Computed values

At the PBEsol level, KCdBiBr$_6$ in P312, no. 149 shows a C33 of 11.27 GPa, a C44 of 5.07 GPa, a Hill-averaged Poisson ratio of 0.332, a polycrystalline longitudinal sound velocity of 2.113 km/s, a transverse acoustic velocity v$_T$ in polycrystalline form of 1.059 km/s and an elastic Debye temperature θ$_D$ of 107.3 K. According to r2SCAN, Ag$_8$Ge in I4/mmm, no. 139 (on the lattice of Pd8Ge) has a C33 of 256.6 GPa, a C44 of 79.61 GPa, a Hill-averaged Poisson ratio of 0.398, a polycrystalline longitudinal sound velocity of 4.979 km/s, a transverse acoustic velocity v$_T$ in polycrystalline form of 2.051 km/s and an elastic Debye temperature θ$_D$ of 281.4 K. At the PBEsol level, Li$_2$V$_2$SeTe$_3$ in P3m1, no. 156 (at 4 GPa) shows a C33 of 112.8 GPa, a C44 of 48.35 GPa, a Hill-averaged Poisson ratio of 0.246, a polycrystalline longitudinal sound velocity of 4.619 km/s, a transverse acoustic velocity v$_T$ in polycrystalline form of 2.681 km/s and an elastic Debye temperature θ$_D$ of 334.6 K. At the r2SCAN level, Ca2YSe3 in P-3m1 (on the lattice of Ca2YS3) shows a C33 of 143.4 GPa, a C44 of 82.13 GPa, a Hill-averaged Poisson ratio of 0.274, a polycrystalline longitudinal sound velocity of 5.813 km/s, a transverse acoustic velocity v$_T$ in polycrystalline form of 3.245 km/s and an elastic Debye temperature θ$_D$ of 382.5 K. At the vdW-DF level, LiAgSO$_4$ in I-4, no. 82 shows a C33 of 49.23 GPa, a C44 of 10.46 GPa, a Hill-averaged Poisson ratio of 0.394, a polycrystalline longitudinal sound velocity of 4.061 km/s, a transverse acoustic velocity v$_T$ in polycrystalline form of 1.696 km/s and an elastic Debye temperature θ$_D$ of 230.5 K. At the optB88-vdW level, CSe$_2$ in P4$_2$/mnm, no. 136 shows a C33 of 9.15 GPa, a C44 of 3.04 GPa and a Hill-averaged Poisson ratio of 0.365. According to r2SCAN+rVV10, portlandite CaH$_2$O$_2$ has a C33 of 55.52 GPa, a C44 of 15.14 GPa and a Hill-averaged Poisson ratio of 0.256. When CaH2O2 (P-3m1) is measured, the C33 is 33.6 GPa (single crystal, Brillouin scattering), the C44 is 12 GPa (portlandite, single crystal, Brillouin spectroscopy) and the Poisson's ratio is 0.225 (portlandite, polycrystal average from single-crystal elastic constants, Brillouin spectroscopy). According to HSE06, CsLuTe2 in P63/mmc has a C33 of 55.80 GPa, a C44 of 17.81 GPa, a Hill-averaged Poisson ratio of 0.249, a polycrystalline longitudinal sound velocity of 2.922 km/s, a transverse acoustic velocity v$_T$ in polycrystalline form of 1.688 km/s and an elastic Debye temperature θ$_D$ of 165.4 K. At the BEEF-vdW level, BiInCl$_6$ in R-3, no. 148 shows a C33 of 44.54 GPa, a C44 of 19.91 GPa, a Hill-averaged Poisson ratio of 0.246, a polycrystalline longitudinal sound velocity of 3.300 km/s, a transverse acoustic velocity v$_T$ in polycrystalline form of 1.916 km/s and an elastic Debye temperature θ$_D$ of 206.7 K. According to PBEsol, Sc$_3$HfAg$_4$ in P4/mmm, no. 123 has a C33 of 118.9 GPa, a C44 of 48.68 GPa and a Hill-averaged Poisson ratio of 0.379. According to HSE06, InPd6Te in P4/mmm has a C33 of 194.6 GPa, a C44 of 51.37 GPa, a Hill-averaged Poisson ratio of 0.368, a polycrystalline longitudinal sound velocity of 4.327 km/s, a transverse acoustic velocity v$_T$ in polycrystalline form of 1.978 km/s and an elastic Debye temperature θ$_D$ of 262.2 K. According to PBEsol, Sc4Ag2AuAl in R-3m has a C33 of 174.6 GPa, a C44 of 32.68 GPa, a Hill-averaged Poisson ratio of 0.334, a polycrystalline longitudinal sound velocity of 4.615 km/s, a transverse acoustic velocity v$_T$ in polycrystalline form of 2.304 km/s and an elastic Debye temperature θ$_D$ of 287.4 K. According to PBEsol, Ca$_4$Fe$_4$P$_4$CN$_3$ in I4mm, no. 107 has a C33 of 272.7 GPa, a C44 of 80.39 GPa, a Hill-averaged Poisson ratio of 0.254, a polycrystalline longitudinal sound velocity of 7.558 km/s, a transverse acoustic velocity v$_T$ in polycrystalline form of 4.339 km/s and an elastic Debye temperature θ$_D$ of 605.5 K. At the PBEsol level, Ga4AlBAs6 in P3m1 (on the lattice of Ga4AlBP6) shows a C33 of 231.2 GPa, a C44 of 39.45 GPa, a Hill-averaged Poisson ratio of 0.335, a polycrystalline longitudinal sound velocity of 5.801 km/s, a transverse acoustic velocity v$_T$ in polycrystalline form of 2.892 km/s and an elastic Debye temperature θ$_D$ of 363.9 K. According to PBEsol, Cu$_3$AuSn$_6$ in R-3m, no. 166 has a C33 of 121.5 GPa, a C44 of 27.88 GPa, a Hill-averaged Poisson ratio of 0.369, a polycrystalline longitudinal sound velocity of 3.602 km/s, a transverse acoustic velocity v$_T$ in polycrystalline form of 1.641 km/s and an elastic Debye temperature θ$_D$ of 199.2 K. According to HSE06, WB$_2$ in R-3m, no. 166 has a C33 of 988.0 GPa, a C44 of 315.2 GPa, a Hill-averaged Poisson ratio of 0.188, a polycrystalline longitudinal sound velocity of 7.538 km/s, a transverse acoustic velocity v$_T$ in polycrystalline form of 4.674 km/s and an elastic Debye temperature θ$_D$ of 725.6 K.